First-principles data

At the GGA-PBEsol level, vaesite (NiS₂) shows a lattice parameter a of 5.521 Å. When it is measured, a = 5.675 Å (synchrotron powder XRD).
According to PET-OMat-S (machine-learned potential), a neutral Ge monovacancy (V(Ge)) in trigonal Sc₂Ge₂Te₅ (space group P3̄m1) (36-atom cell, from the pure elements) (remark: doubtful: it includes the strain energy of another functional's geometry) has an energy of formation of -0.73 eV.
At the RPBE level, the (1 1 0) facet of chalcopyrite BeSiN₂ (space group I4̄2d) (5.8 Å film) (remark: doubtful: it includes the strain energy of another functional's geometry) shows a specific surface energy of 2.15 J m⁻².
According to HSE06 hybrid DFT, S-site Sb (Sb(S)) (site 3 of 4) in monoclinic Sn₃ZrS₈ (space group C2/m) (12.5% Sb) has a theoretical highest occupied to lowest unoccupied eigenvalue gap of 0.000 eV.
At the GGA-PBEsol level, Se-site As (As(Se)) in trigonal HfSeTe (space group P3m1) (1 in 9) shows an electronic density of states near the Fermi level (within about 0.4 eV) of 0.221 states/eV per atom.
At the DFT-LDA level, the (100) surface of InScO3 (space group C2/m) (11.5 Å film) shows a theoretical minimum vertical band gap of 2.078 eV.
At the GFN1-xTB (tight binding) level, CoIrNi2Si8 (space group R-3m) shows an elastic constant C44 of 15.99 GPa, a highest Γ-point phonon frequency of the simulation cell of 331.7 1/cm, a Poisson's ratio (Hill) of 0.435, a speed of sound (longitudinal, polycrystalline) of 5.078 km s⁻¹, a polycrystalline transverse sound velocity of 1.717 km s⁻¹ and a Debye temperature (elastic) of 236.0 K.
According to MACE-MPA-0 (machine-learned potential), a neutral N monovacancy (V(N)) (next to 3 Ta and 3 W) in trigonal MoWTaN₃ (space group P3m1) (24-atom cell, from the pure elements) has an energy of formation of 2.16 eV.
According to DFT-LDA, a (111)-oriented film of Ti (about 14 Å thick) has a work function φ of 4.65 eV.
At the GGA-PBE level, the (1 0 0) facet of orthorhombic Hg₅S₂Se₂Te (space group Imm2) (6.5 Å film) shows a theoretical bandgap of 0.53 eV.
At the GGA-PBE level, InGaB2N4 (space group Pm) shows a me* of 0.35 mₑ.
At the r2SCAN+rVV10 level, the (0 1 0) facet of orthorhombic AuIn₂Sb₃ (space group Imm2) (14.0 Å film) shows an electronic density of states near the Fermi level (within about 0.2 eV) of 0.395 states/eV per atom.
According to HSEsol, a (112̄0)-oriented film of CuLaO₂ (about 8 Å thick, with Y for the outermost La) has a theoretical minimum vertical band gap of 3.782 eV.
According to GGA-PBE, monoclinic TiZr₂N₃ (space group P2/m) has an electronic density of states near the Fermi level (within about 0.4 eV) of 0.394 states/eV per atom.
At the GGA-PBEsol level, neutral antisite Ga on the Ca sublattice (Ga(Ca)) in orthorhombic Ga₂CaS₄ (space group Cccm) (28-atom cell) shows a mean radial shift ⟨Δr⟩ of the defect's first neighbours (negative if inward) of -0.040 Å and a maximum host-atom displacement Δr_max of 0.053 Å.
According to revPBE, a 2D form of orthorhombic BN (space group Fmm2) (1 layer) has an ionization energy of 5.74 eV.
According to GGA-PBEsol, Co-site Ni (Ni(Co)) in triclinic Al₇Co (space group P1̄) (1 in 4) has a lattice parameter a of 2.819 Å, a length of lattice vector b of 4.712 Å, a unit-cell parameter c of 9.103 Å, an average distance from the dopant site to its 12 nearest neighbors of 2.706 Å and a ΔV/V (per-atom volumes) of 0.292 %.
According to GGA-PBEsol, the (112̄0) facet of rhombohedral Ti₂CN (space group R3̄m) (7.5 Å film) has a work function φ of 3.71 eV.
According to PET-OMat-S (machine-learned potential), the (0 1 0) facet of monoclinic Sc₂InBN₄ (space group Cm) (3.4 Å film) (remark: doubtful: the cells may differ in a second way, such as a distortion that only some of them made, so their differences needn't come from the stated change) has a specific surface energy of 0.49 J m⁻².
At the r2SCAN meta-GGA level, tetragonal BiGa₂Se₄ (space group P4/nnc) shows a formation energy from the elements of -0.64 eV per atom.
At the PBE+D3(BJ) level, a 2D form of monoclinic Mo₂S₂SeTe (space group Pm) (2 layers) (remark: doubtful) shows an electron affinity (EA) of 3.56 eV.
According to SevenNet-0 (machine-learned potential), a neutral N monovacancy (V(N)) (site 2 of 2) in orthorhombic ordered Sc₀.₅Al₀.₅N (space group Pna2₁) (32-atom cell, from the pure elements) has an energy of formation of 4.42 eV.
At the GGA-PBE level, the (1 0 0) facet of tetragonal BiLaSr (space group I4/mmm) (9.8 Å film) shows a work function φ of 2.78 eV.
At the GGA-PBE level, the (1 0 0) facet of monoclinic WNbSi₄ (space group C2/m) (8.0 Å film) shows a work function φ of 4.27 eV.